Simulation summary

We ran PET-OMat-S (machine-learned potential) on AuAsTe4 (space group #12) (external pressure of 3 GPa) and found that its volume per atom is 26.1 Å3/atom.

We ran OFR2 on Ti2InN (space group R-3m) and found that its volume per atom is 14.2 Å3/atom.

We ran PBEsol on YLaIrZn (space group #216) and found that its volume per atom is 21.9 Å3/atom.

We ran PET-OMat-S (machine-learned potential) on In3GaP4 (space group #156) and found that its volume per atom is 25.1 Å3/atom.

When Cs6OTe2 (space group #164) is calculated with PBEsol, the volume per atom is 40.7 Å3/atom.

When Mg2ZnN2 (space group #12) is calculated with HSE06, the volume per atom is 13.3 Å3/atom.

We ran r2SCAN on CmNi2 (space group #227) and found that its volume per atom is 15.2 Å3/atom.

We ran r2SCAN on Ga4AlAs3N2 (space group #5) and found that its volume per atom is 17.2 Å3/atom.

We ran PET-OMat-S (machine-learned potential) on Ta2Ru3 (space group #139) and found that its volume per atom is 15.9 Å3/atom.

When Au2HgSiS2Se2 (space group #5) is calculated with PET-OMat-S (machine-learned potential), the volume per atom is 28.7 Å3/atom.

When Ni5GeSn (space group #123) is calculated with AM05, the volume per atom is 12.8 Å3/atom.

In experiments on Cs2NaYBr6 (Fm-3m), the volume is 36.12 Å³/atom (diffraction). We ran r2SCAN on elpasolite Cs2NaYBr6 and found that its volume per atom is 36.4 Å3/atom.